Simulation summary

Formula  Space group  Case  Theory  Remark  Magnetic moment [μB/atom]  observed
RuCo₂Ni₂  No. 12  -  HSEsol  -  1.41  -
Ru₂Ni₂GeSi  No. 99  at the lattice parameters of Pt₂Ni₂GeSi  HSE06  -  0.61  -
SrMnSnSb  No. 63  -  LDA  -  0.92  -
EuAg₄Sb₂  No. 166  -  PBEsol  -  0.98  saturation moment per atom 0.9857 μB (trigonal CaCu4P2-type, single crystal, in a saturating field, 2 K, VSM magnetisation)
Fe₃Mo₃Ge₂  No. 155  -  PBEsol  doubtful: two programs disagree under PBEsol  0.42  -
MnCoNiCd  No. 216  -  r2SCAN  -  1.38  -
Fe₂CoGe  No. 123  (100) plane strained biaxially by +1%, remaining dimensions unchanged  r2SCAN  -  1.85  unstrained Fe2CoGe (F-43m): saturation moment per atom 1.35 μB (polycrystal, 5 K, SQUID magnetometry at 5 T)
ScMnCo₄  No. 216  -  LDA+U+SOC  -  1.33  -
Mn₂GeS₄  No. 121  at the lattice parameters of Mn₂GeSe₄  PBEsol+U  -  0.00  -
FeCo₃Cu₂  No. 10  -  optB86b-vdW  -  1.20  -
MoO₂  No. 225  -  LDA  -  0.64  -
Fe₄Al₃Ge  No. 229  -  PBEsol+SOC  -  0.21  -
CrFe2Ir9  P-3m1  -  LDA  -  0.36  -
ordered Mo₀.₅W₀.₅Au₅  No. 12  -  HISS  -  0.08  -
Ni₆AgSb  No. 187  -  PBEsol+SOC  -  0.11  -
gamma′-Ni₃Al  No. 221  biaxial ε∥ = +1.6%, (001) plane  optB86b-vdW+SOC  -  0.16  unstrained Ni3Al (Pm-3m): saturation moment per atom 0.0563 μB (magnetization measurement)
MoTeS4  P2/m  +3% biaxial strain in the (100) plane  HSEsol  -  0.33  -
Co3Al2Si  P4/mmm  -  PBEsol  -  0.19  -
TbOs2Si2  I4/mmm  -  LDA  -  0.00  -
Ba₂RuAlO₆  No. 225  -  WC  not the ground state  0.28  -
NbV₂Au₉  No. 164  -  HSE06  -  0.80  -
NiAgCu₃  No. 160  -  TASK  -  0.10  -
Fe4Ga4SiGe  C2/m  -  HSE06  not the ground state  0.98  -
Ba2SrRuO6  I4/m  -1.5% biaxial strain in the (001) plane, other dimensions held  r²SCAN+D3(BJ)  not the ground state  0.20  -
V₂Mn₃Si  No. 166  -  PBEsol  -  0.32  -
MnSiO₃  No. 51  at the lattice parameters of CuSiO₃  r²SCAN+rVV10  -  1.00  -
VClBr₃  No. 31  under 2 GPa pressure  LDA  -  0.20  -
Mg2NiO3  Immm  -  OFR2  -  0.00  -
Co₄Ga₃Ge  No. 123  -0.5% uniaxial strain parallel to [110]  HSE06  -  0.42  -
CoPtSi  F-43m  on the lattice of IrPtSi  revTPSS  -  0.00  -
Co3CuAl2  P4mm  +1.5% biaxial strain in the (001) plane  HSE06  -  0.87  -
Fe₃In  No. 221  -  HISS  -  2.17  -